Computed values

## NbZr2O6 in Immm, -0.8% biaxial strain in the (001) plane
LAK results
atomic volume: 11.1 Å3/atom

## ZrTiSi2 in Pmc21, orthorhombic, [100] axis strained uniaxially by -2%
DFT (LDA) results
distance from Zr to its farthest first-shell neighbor: 2.863 Å
mean transverse strain ε_trans: 0.617 %

## CdS in P63/mmc, hexagonal, [11-20] axis strained uniaxially by -1%
DFT-PBEsol results
remark: doubtful
direction-averaged optical dielectric constant: 9.918
directionally averaged long-wavelength refractive index: 3.149
lab value: unstrained CdS (P63mc): electronic permittivity = 5.23; unstrained CdS (wurtzite, P63mc): refractive index = 2.506 (at 589 nm, 293 K)

## HfWTi2O8 in Pmmm, orthorhombic, biaxially strained by +0.8% in the (001) plane
DFT-PBEsol results
total energy per atom referenced to zero strain: 2.267 meV atom⁻¹
mean in-plane normal stress in the tension-positive convention: 4.448 GPa

## Na4AsBr in I4/mmm, tetragonal
DFT-PBEsol results
calculated bandgap: 0.00 eV

## FeCoNi in P3m1, trigonal, [0001] axis strained uniaxially by +1.5%
DFT-PBEsol results
electronic density of states near the Fermi level (within about 0.2 eV): 1.229 states/eV per atom
average Fermi velocity: 2.498 10⁵ m/s
spin polarization ratio near the Fermi energy: -61.66 %
highest spin magnetic moment among all atomic sites: 2.358 μB
total energy per atom referenced to zero strain: 2.195 meV atom⁻¹
uniaxial stress (+ tensile, − compressive): 5.062 GPa

## Sc2GaAlN4 in Imm2, orthorhombic, [010] axis strained uniaxially by +1%
DFT-PBEsol results
atomic volume: 10.2 Å3/atom

## ZrNbN2 in P4/mmm, tetragonal
DFT-PBE results
electronic density of states near the Fermi level (within about 0.2 eV): 0.454 states/eV per atom
average Fermi velocity: 8.232 10⁵ m/s

## In2GaAl2N5 in R3m, rhombohedral, biaxially strained by +2.4% in the (0001) plane
PBE+D3(BJ) results
calculated direct gap Eg,dir: 0.897 eV

## Ca2MgZn3O6 in R3, rhombohedral, biaxially strained by -3% in the (0001) plane
PBE+D3(BJ) results
average electron effective mass: 0.27 mₑ

## Sr4TiV2O10 in I4/mmm, tetragonal
PBE+U results
magnetization M: 0.12 Bohr magnetons per atom

## Ni4Hg3Si3 in Pm, monoclinic
DFT (LDA) results
electronic density of states near the Fermi level (within about 0.2 eV): 0.286 states/eV per atom

## Hf2Nb2CN3 in Pm
DFT-r2SCAN results
E_f: -1.49 eV per atom

## SiSn in C2/c, monoclinic, biaxially strained by +0.5% in the (001) plane
DFT-PBE results
distance from Si to its farthest first-shell neighbor: 2.636 Å
strain perpendicular to the (001) plane: -0.432 %

## BeZn3Se4 in P3m1
SevenNet-0 (machine-learned potential) results
atomic volume: 22.1 Å3/atom

## Li5Cl4Br in I4/mmm, tetragonal
DFT-PBEsol results
wavenumber of the lowest-lying optical phonon at the Brillouin zone centre (negative if imaginary): 64.13 1/cm

## Li6O2ClBr in P4/mmm, tetragonal
DFT-PBEsol results
static relative permittivity: 13.6

## CuCo2O4 in Fd-3m, +1.6% biaxial strain in the (001) plane
DFT-PBE results
magnetization M: 0.14 Bohr magnetons per atom

## TiVMoN3 in P3m1, trigonal
DFT (LDA) results
remark: doubtful: it includes the strain energy of another functional's geometry
E_f: -1.40 eV per atom

## LaCu2In in Fm-3m, cubic
DFT-PBEsol results
wavenumber of the lowest-lying optical phonon at the Brillouin zone centre (negative if imaginary): 85.05 1/cm

## NaLiSn4As4 in P2/m, +1.6% biaxial strain in the (001) plane
DFT-r2SCAN results
atomic volume: 25.5 Å3/atom

## TlGaTi2S6 in Pmm2, orthorhombic, biaxially strained by +0.8% in the (001) plane
DFT-PBEsol results
cell parameter a: 4.822 Å
calculated density: 4.124 g/cm3

## Al2S3 in R-3c, rhombohedral, biaxially strained by +3% in the (0001) plane
PET-MAD-S 1.6 (machine-learned potential) results
remark: without LO-TO splitting
highest optical phonon frequency at Γ: 399 1/cm

## D022 TaPd3 in I4/mmm, tetragonal
DFT-PBEsol results
electronic density of states near the Fermi level (within about 0.2 eV): 0.354 states/eV per atom
average Fermi velocity: 5.329 10⁵ m/s
direction-averaged Drude plasma frequency: 4.459 eV
in-plane Drude plasma frequency: 4.658 eV
unscreened plasma frequency along c: 4.032 eV
direction-averaged ρλ: 14.94 10⁻¹⁶ Ω m²

## GaCCl in P-3m1, trigonal
DFT (LDA) results
E_f: -0.19 eV per atom

## Heusler TiRu2Al in Fm-3m, cubic
DFT-PBEsol results
electronic density of states near the Fermi level (within about 0.2 eV): 0.883 states/eV per atom
average Fermi velocity: 3.370 10⁵ m/s

## NaNbO3 in Pna21
HSE06@PBE results
calculated direct gap Eg,dir: 4.358 eV
lab value: NaNbO3 (Pbcm): smallest direct gap = 4.45 eV (295 K, spectroscopic ellipsometry)

## MoSeTe in P-6m2, hexagonal, biaxially strained by +1% in the (0001) plane
PBE+D3(BJ) results
strain perpendicular to the (0001) plane: -0.430 %

## NbW3Se4Te4 in Pm, monoclinic, +4.5% [010]/[100] shear strain
PBE+D3(BJ) results
remark: doubtful
electronic density of states near the Fermi level (within about 0.4 eV): 0.319 states/eV per atom

## Cd4S3Se in C2/m, monoclinic
SevenNet-l3i5 (machine-learned potential) results
E_f: -0.50 eV per atom

## TaVC2 in P-6m2, hexagonal
PET-OMat-S (machine-learned potential) results
isotropic shear modulus μ (Hill approximation): 75.89 GPa
Young's modulus (Voigt–Reuss–Hill average): 205.3 GPa
C11: 313.5 GPa
C12: 265.6 GPa
C13: 87.64 GPa
C33: 583.1 GPa

## CaNbAsO6 in P312, trigonal
DFT-PBE results
C33: 113.1 GPa
C44: 37.91 GPa
ν (Hill average): 0.302
isotropic aggregate VP: 6.218 km/s
transverse acoustic velocity vT in polycrystalline form: 3.311 km/s
elastic Debye temperature θD: 469.4 K